Simulation summary

β-Ni2As2O7 in C2/m by r2SCAN+U → maximum local magnetic moment 1.73 Bohr magnetons, magnetization 0.00 T, energetic preference for ferromagnetism over the lowest-lying alternative ordering -13 meV per magnetic atom
K2Mn3S4 in C222 by DFT-PBE → maximum local magnetic moment 3.70 Bohr magnetons, magnetization 0.29 T, energetic preference for ferromagnetism over the lowest-lying alternative ordering -628 meV per magnetic atom
MnNiBe in I4mm by DFT-r2SCAN → maximum local magnetic moment 3.52 Bohr magnetons, magnetization 0.00 T, abs((N_↑ − N_↓)/(N_↑ + N_↓)) at E_F 0.0 %, energetic preference for ferromagnetism over the lowest-lying alternative ordering -28 meV per magnetic atom
CrHS2 in R3m by DFT-PBE → maximum local magnetic moment 2.58 Bohr magnetons, magnetization 0.00 T, energetic preference for ferromagnetism over the lowest-lying alternative ordering -7.1 meV per magnetic atom
PuAsSe in P4/nmm by DFT-r2SCAN → maximum local magnetic moment 4.76 Bohr magnetons, magnetization 0.00 T, abs((N_↑ − N_↓)/(N_↑ + N_↓)) at E_F 0.0 %, energetic preference for ferromagnetism over the lowest-lying alternative ordering -13 meV per magnetic atom
Hf2Ti3SiAs2 in Cmcm by DFT-r2SCAN (remark: the magnetic order is undecided) → maximum local magnetic moment 0.24 Bohr magnetons, magnetization 0.03 T, abs((N_↑ − N_↓)/(N_↑ + N_↓)) at E_F 0.0 %, energetic preference for ferromagnetism over the lowest-lying alternative ordering 0.0 meV per magnetic atom
VOF2 in P4mm by HSE06+D3 → maximum local magnetic moment 0.72 Bohr magnetons, magnetization 0.00 T, energetic preference for ferromagnetism over the lowest-lying alternative ordering -20 meV per magnetic atom
LaCo3 in R-3m by DFT-r2SCAN → maximum local magnetic moment 1.90 Bohr magnetons, magnetization 0.00 T, abs((N_↑ − N_↓)/(N_↑ + N_↓)) at E_F 0.0 %, energetic preference for ferromagnetism over the lowest-lying alternative ordering -15.7 meV per magnetic atom
UAsN in P4/nmm by DFT-r2SCAN (remark: the magnetic order is undecided) → maximum local magnetic moment 1.44 Bohr magnetons, magnetization 0.38 T, abs((N_↑ − N_↓)/(N_↑ + N_↓)) at E_F 83 %, energetic preference for ferromagnetism over the lowest-lying alternative ordering 0.0 meV per magnetic atom
FePdCl6 in C2 by r2SCAN+U → maximum local magnetic moment 4.03 Bohr magnetons, magnetization 0.00 T, energetic preference for ferromagnetism over the lowest-lying alternative ordering -4 meV per magnetic atom
SrCo(TeO3)2 in P21/c by r2SCAN+U → maximum local magnetic moment 2.60 Bohr magnetons, magnetization 0.00 T, energetic preference for ferromagnetism over the lowest-lying alternative ordering -12.1 meV per magnetic atom
Hf2RhPd2Si2 in Pbam by DFT-PBE → maximum local magnetic moment 0.06 Bohr magnetons, magnetization 0.03 T, abs((N_↑ − N_↓)/(N_↑ + N_↓)) at E_F 29 %, energetic preference for ferromagnetism over the lowest-lying alternative ordering 1 meV per magnetic atom
maxwellite (NaFe(AsO4)F) by r2SCAN+U → maximum local magnetic moment 4.04 Bohr magnetons, magnetization 0.00 T, energetic preference for ferromagnetism over the lowest-lying alternative ordering -45 meV per magnetic atom
BaReO3 in Pm-3m by DFT-HSE06 → maximum local magnetic moment 1.32 Bohr magnetons, magnetization 0.00 T
Fe5B3 in I4/mcm by DFT-r2SCAN → maximum local magnetic moment 2.42 Bohr magnetons, magnetization 1.88 T, abs((N_↑ − N_↓)/(N_↑ + N_↓)) at E_F 21 %, energetic preference for ferromagnetism over the lowest-lying alternative ordering 103 meV per magnetic atom
ScMnCo4 in F-43m by DFT-PBE → maximum local magnetic moment 3.59 Bohr magnetons, magnetization 1.38 T, abs((N_↑ − N_↓)/(N_↑ + N_↓)) at E_F 78 %, energetic preference for ferromagnetism over the lowest-lying alternative ordering 82 meV per magnetic atom
Ca2FeO4 in Cmce by DFT-r2SCAN (remark: the magnetic order is undecided) → maximum local magnetic moment 3.01 Bohr magnetons, magnetization 0.53 T, abs((N_↑ − N_↓)/(N_↑ + N_↓)) at E_F 30 %, energetic preference for ferromagnetism over the lowest-lying alternative ordering 0.0 meV per magnetic atom
NbFeGa in P-62m by DFT-r2SCAN (remark: the magnetic order is undecided) → maximum local magnetic moment 2.61 Bohr magnetons, magnetization 0.17 T, abs((N_↑ − N_↓)/(N_↑ + N_↓)) at E_F 15 %, energetic preference for ferromagnetism over the lowest-lying alternative ordering -89.9 meV per magnetic atom
2H-CuFeO2 in P63/mmc by r2SCAN+U → maximum local magnetic moment 4.00 Bohr magnetons, magnetization 0.00 T; vs observed: CuFeO2 (delafossite, rhombohedral, R-3m): saturation moment per atom 1.25 μB (powder, in a saturating field, 8 K, pulsed-field magnetization); CuFeO2 (R-3m): ordered moment 4.4 μB (for Fe, by neutron diffraction)
CoS2 in Pnnm by DFT-r2SCAN → maximum local magnetic moment 1.06 Bohr magnetons, magnetization 0.27 T, abs((N_↑ − N_↓)/(N_↑ + N_↓)) at E_F 100 %, energetic preference for ferromagnetism over the lowest-lying alternative ordering 41.2 meV per magnetic atom; vs observed: CoS2 (Pa-3): saturation moment per atom 0.31 μB; CoS2 (pyrite, Pa-3): ordered moment 0.9 μB (for Co, 2 K)
ReMnGe3 in P-4c2 by DFT-r2SCAN → maximum local magnetic moment 2.70 Bohr magnetons, magnetization 0.30 T, abs((N_↑ − N_↓)/(N_↑ + N_↓)) at E_F 100 %, energetic preference for ferromagnetism over the lowest-lying alternative ordering 141 meV per magnetic atom
Tl3MnBr5 in Cmcm by r2SCAN+rVV10 → maximum local magnetic moment 4.34 Bohr magnetons, magnetization 0.00 T, energetic preference for ferromagnetism over the lowest-lying alternative ordering -64 meV per magnetic atom
K2MoF6 in P-3m1 by r2SCAN+U (remark: the magnetic order is undecided) → maximum local magnetic moment 1.11 Bohr magnetons, magnetization 0.17 T, energetic preference for ferromagnetism over the lowest-lying alternative ordering 0.0 meV per magnetic atom
LiTiCl4 in Fmmm by r2SCAN+rVV10 → maximum local magnetic moment 0.76 Bohr magnetons, magnetization 0.00 T